MS2 run on Ga3Ge2O10Pr3S3 [P-62c] finished: volume per atom = 15.5 Å³ per atom
GGA-PBEsol run on rock-salt SrTe finished: volume per atom = 36.0 Å³ per atom
B3LYP run on YNiAl2 [Cmcm] finished: volume per atom = 18.1 Å³ per atom
PET-OMATPES (a learned potential that was trained on r2SCAN), at its own relaxed structure and not DFT's run on CsHO [Cmc21] finished: volume per atom = 18.5 Å³ per atom
vdW-DF-cx run on cotunnite-type H2Sr finished: volume per atom = 14.5 Å³ per atom [experiment: volume 14.93 Å³/atom (293 K, diffraction)]
GGA-PBE run on chalcopyrite AgFeSe2 [I-42d] finished: volume per atom = 24.1 Å³ per atom
HSE run on corundum-type O3Ti2 [R-3c] finished: volume per atom = 10.5 Å³ per atom [experiment: volume 10.44 Å³/atom (diffraction)]
revPBE+D3 run on type-I clathrate K4Si23 finished: volume per atom = 19.6 Å³ per atom [experiment: volume 20.24 Å³/atom (diffraction)]
BLYP run on CeRu4Sb12 [Im-3] finished: volume per atom = 25.9 Å³ per atom
r2SCANh run on orthorhombic CaN2Si finished: volume per atom = 12.0 Å³ per atom [experiment: volume 12.11 Å³/atom (150 K, diffraction)]
optB86b-vdW run on Nowotny–Juza LiPZn finished: volume per atom = 15.6 Å³ per atom [experiment: volume 16.08 Å³/atom (diffraction)]
SCAN run on defect pyrochlore AgO3Sb finished: volume per atom = 13.6 Å³ per atom [experiment: volume 13.44 Å³/atom (298 K, diffraction)]